Calculated properties

compound & space group & system & functional & remark & result & observed \\
\hline
cuprite-type silver oxide & Pn$\bar{3}$m & - & DFT-LDA & doubtful & C$_{11}$ 104.1 GPa; C$_{12}$ 103.1 GPa & - \\
Ti$_{3}$Al$_{5}$ & Pmmm & under uniaxial strain of +1% in the [100] direction & GGA-PBEsol & - & density of electronic states g(E) within roughly 0.2 eV on either side of the Fermi level 0.593 states/eV per atom; ΔE vs. the undeformed cell 0.717 meV per atom; longitudinal stress in uniaxial tension (+) or compression (−) 1.595 GPa & - \\
rocksalt potassium bromide & Fm$\bar{3}$m & - & GW (G₀W₀@PBE) & - & theoretical minimum direct energy gap 7.167 eV & band gap 7.5 eV (NaCl structure, approximate value) \\
GePbCSn & P3m1 & - & GGA-PBEsol & - & enthalpy of formation 0.74 eV atom⁻¹ & - \\
CdHgZnSe3 & P3m1 & - & PET-MAD-S 1.6 (machine-learned potential) & - & min. optical phonon freq. at Γ (imag. as negative) 23.81 cm⁻¹ & - \\
Sc$_{4}$GaN$_{5}$ & R$\bar{3}$m & - & PET-OMAD-S (machine-learned potential) & - & volume per atom 10.8 A^3/atom & - \\
half-Heusler ScAuSn & F-43m & +1.5% uniaxial strain along [001] & r²SCAN & without LO-TO splitting & highest optical phonon frequency at Γ 207 cm⁻¹ & - \\
AlB5N4P2 & Cm & - & rev-vdW-DF2 & - & enthalpy of formation -0.49 eV atom⁻¹ & - \\
TiTaSi$_{2}$ & Immm & - & r²SCAN & - & density of electronic states g(E) within roughly 0.2 eV on either side of the Fermi level 0.428 states/eV per atom; mean magnitude of the group velocity on the Fermi surface 5.932 10⁵ m/s & - \\
W$_{2}$PtSe$_{2}$Te$_{4}$ & P3m1 & - & rev-vdW-DF2 & - & crystallographic density D$_{x}$ 9.230 g/cm3; mean nearest-neighbour distance 2.655 Å; lattice parameter along the a axis 3.553 Å; lattice parameter c 20.26 Å; mean W-site bond distance (CN = 6) 2.671 Å & - \\
ScZnAlO4 & R3m & +1% biaxial strain in the (0001) plane & r²SCAN & - & ΔE vs. the undeformed cell 2.011 meV per atom; mean in-plane stress (negative in compression) 3.009 GPa & - \\
NaCl-type barium sulfide & - & - & GGA-PBE & - & volume per atom 33.5 A^3/atom & volume 32.58 Å³/atom (diffraction) \\